According to PBE, monoclinic Ge3Si3N8 in C2, no. 5 (+2.4% biaxial strain in the (010) plane, other dimensions held) has an electron effective mass m* of 0.30 m₀.
According to PET-MAD-S 1.6 (machine-learned potential), B2 CoAl in Pm-3m, no. 221 (+1.5% uniaxial strain along [001]) (remark: without LO-TO splitting) has an ω_max(Γ) of 349 cm⁻¹.
At the r²SCAN level, monoclinic IrPt3Si4 in Pm, no. 6 (+2.4% biaxial strain in the (010) plane) shows a distance from iridium to the furthest atom in its first coordination sphere of 2.984 Å and a perpendicular strain ε⊥ along the (010) normal of -2.628 %.
At the WC level, a sheet of PbTiCl3I3 (+1.6% biaxial strain in its plane) (remark: doubtful) shows an electron affinity (EA) of 5.05 eV.
According to PBEsol, Ca2ZnO3 in Immm (remark: doubtful) has a hole effective mass mh* harmonically averaged over directions of 1.080 m₀.
According to PBE, tetragonal SrMn2Si2 in P4mm, no. 99 has a volumetric mass density of 3.683 g/cm^3, a mean NN distance of 2.496 Å, a length of lattice vector a of 4.035 Å, a unit-cell parameter c of 7.027 Å and a ⟨d⟩ from the Mn site to its 4 NNs of 2.351 Å.
According to PET-OMat-S (machine-learned potential), rhombohedral InGaPAs in R3m, no. 160 (+1% biaxial strain in the (0001) plane) has an average volume per atom of 25.5 Å³/atom.
According to rSCAN, AlCNi3 in Pm-3m has an average DOS within approximately ±0.2 eV of the Fermi level of 0.393 states/eV per atom.
At the LDA level, hexagonal Cu3Sn in P63/mmc, no. 194 (+3% uniaxial strain along [1-100]) (remark: doubtful: the k-mesh, or the interpolation on it, may be too coarse) shows a strain-induced change in total energy of 2.476 meV per atom.
At the PBE level, orthorhombic FeSn2 in Fmmm, no. 69 shows a length of lattice vector a of 5.331 Å, a b of 9.270 Å, a unit-cell parameter c of 9.290 Å, a volumetric mass density of 8.487 g/cm^3, a mean NN distance of 2.753 Å and a shortest bond length from Sn to its first coordination sphere of 2.795 Å.
At the LDA level, tetragonal NaCuSe in P4/nmm, no. 129 (-1% uniaxial strain along [110]) shows a computed Eg (direct) of 0.153 eV.
According to r2SCAN+rVV10, FeCr2O4 in Fd-3m (-1% biaxial strain in the (001) plane) has a total magnetic moment per atom of 0.29 μ_B/atom. When unstrained FeCr2O4 (spinel, Fd-3m) is measured, the saturation moment per atom is 0.11 μB.
According to rev-vdW-DF2, trigonal Ga3AlN3Sb in P3m1, no. 156 (+2% biaxial strain in the (0001) plane) has an average volume per atom of 15.7 Å³/atom.
At the HSE06@PBE level, Ga3AlN4 in Pm (+2% biaxial strain in the (001) plane, other dimensions held) shows a computed energy band gap of 3.33 eV. In the lab, Al0.25Ga0.75N (alloy) shows an optical gap of 4.2 eV (film, nanostructure, 10 K, approximate absorption edge, waveguide layer in GaN quantum dot heterostructure, photoluminescence excitation).
At the r²SCAN level, vacancy-ordered double perovskite Cs2TiCl6 (at 2 GPa) shows an average volume per atom of 27.3 Å³/atom. Experimentally, Cs2TiCl6 (Fm-3m) at ambient pressure has a volume of 29.64 Å³/atom (diffraction).
At the PBEsol level, tetragonal NiCu2AuSn2 in I4mm, no. 107 shows an average DOS within approximately ±0.2 eV of the Fermi level of 0.342 states/eV per atom, a direction-averaged Drude plasma frequency of 6.311 eV, an in-plane Drude plasma frequency of 7.032 eV, a Drude ħω_p (c-axis component) of 4.535 eV, a bulk resistivity × MFP, directional mean of 10.57 10⁻¹⁶ Ω m² and an in-plane ρ0 × λ (⊥ c) of 8.746 10⁻¹⁶ Ω m².